Computed values

Calculations on monoclinic AgBi3O6 (P2_1/c) with r2SCAN yield an energy of formation of -0.98 eV per atom.

Calculations on quaternary Heusler AlCoMnV (F-43m) with r2SCAN yield an energy of formation of -0.31 eV per atom.

With r²SCAN+rVV10, we obtain for monoclinic HNO3 (Cm) an energy of formation of -0.48 eV per atom.

Calculations on tetragonal BaCd2SSe4Zn2 (P-4m2) with r²SCAN+rVV10 yield an energy of formation of -1.08 eV per atom.

With r2SCAN, we obtain for SiO2 (I-42d) an energy of formation of -3.02 eV per atom. In the lab, SiO2 (alpha, P3121) shows a formation enthalpy of -910.94 kJ/mol, or -3.1471 eV/atom (298 K).

Calculations on rhombohedral GePbSeTe (R3m) with r²SCAN+rVV10 yield an energy of formation of -0.32 eV per atom.

With r2SCAN, we obtain for hexagonal PbTl (P6_3/mmc) an energy of formation of 0.01 eV per atom.

Calculations on 2H-S2Ta (P6_3/mmc) with optB86b-vdW yield an energy of formation of -1.13 eV per atom. In experiments on it, the formation enthalpy is -354 kJ/mol, or -1.223 eV/atom (powder, Kubaschewski's thermochemical tables).

With r²SCAN+rVV10, we obtain for tetragonal HgLi2Se4Si (I-4) an energy of formation of -0.82 eV per atom.

With r2SCAN, we obtain for orthorhombic GeS2Y3 (Immm) an energy of formation of -1.94 eV per atom.

With r²SCAN+U, we obtain for hexagonal Al2AuCuO4 (P-6m2) an energy of formation of -2.27 eV per atom.

With rev-vdW-DF2, we obtain for monoclinic Na6Pd3S5Te (Cm) an energy of formation of -0.83 eV per atom.